r2SCAN predicts that Mg2FeH6 in Fm-3m has a magnetic moment of 0.0 μB/atom.
In the lab, CrTa2O6 (P21/c) shows a volume of 11.64 Å³/atom (diffraction). r2SCAN+U gives distorted trirutile CrTa2O6 a volume of 12 Å³/atom.
r2SCAN+U predicts that NiSc2O4 in P-1, No. 2 has a density of 4.53 g/cm³ and an energy above competing phases of 80 meV/atom.
r2SCAN+rVV10 gives HfCO4 in P1, No. 1 a volume of 13 Å³/atom.
PBEsol predicts that V7CrGa4N4 in P6_3mc, No. 186 has a largest atomic moment of 0.67 μB, a magnetisation of 0.08 T, a size of the spin polarisation at Fermi level of 12 % and a lead of parallel spins over the best other order of 5 meV per magnetic atom.
r2SCAN predicts that FeIn2Si in P2_1/m, No. 11 has a magnetic moment of 0.0 μB/atom.
r2SCAN predicts that the (011) surface of Mn6CoGe in Amm2 has a surface energy of 1.5 J/m2.
HSE06 gives sulfur in R-3, No. 148 a calculated least direct gap of 2.71 eV.
r2SCAN predicts that ordered Sn0.25Ge0.5Si0.25 in C2/c, No. 15 has a calculated least direct gap of 0.08 eV.
r2SCAN+rVV10 predicts that Ga2Sn2O3 in Cmm2 has a calculated band gap of 0.0 eV.
PBEsol predicts that FeNb6O4 in P4/mmm, No. 123 has a volume of 13 Å³/atom.
r2SCAN+U predicts that NiCoGeO4 in Imma has a gain of a spin spiral over the lowest collinear order of 0.0 meV per magnetic atom, a twist of the spin spiral of 0 ° per nm and an angle from collinear of the spiral's nearest spins that turn of 0.00 °.